Within DFT-LDA, Ga2PAs (P3m1) is found to have a cell volume per atom of 20.8 Å3/atom. Within PET-MAD-S 1.6 (machine-learned potential), Ag4AsBr (R-3m) is found to have a cell volume per atom of 22.4 Å3/atom. B2 PdAl (Pm-3m) (at 20 GPa) was studied in rSCAN, where its cell volume per atom equals 13.0 Å3/atom. Within SevenNet-0 (machine-learned potential), RuGe (Pm-3m) is found to have a cell volume per atom of 14.3 Å3/atom. Within DFT (PBE), Ru2MoZrN2 (P4mm) is found to have a cell volume per atom of 12.9 Å3/atom. When unstrained GaCuSe2 (I-42d) is measured, the volume is 21.76 Å³/atom (293 K, diffraction). chalcopyrite GaCuSe2 (biaxially strained by -1.2% in the (001) plane) was studied in PBE+D3(BJ), where its cell volume per atom equals 21.9 Å3/atom. Within SevenNet-l3i5 (machine-learned potential), SnZn2GeO6 (R3) is found to have a cell volume per atom of 11.1 Å3/atom. Measurements on unstrained PbCsCl3 (Pm-3m) find a volume of 35.22 Å³/atom (diffraction). PbCsCl3 (R3m) (biaxially strained by -1% in the (0001) plane) was studied in SevenNet-l3i5 (machine-learned potential) (remark: doubtful), where its cell volume per atom equals 37.5 Å3/atom.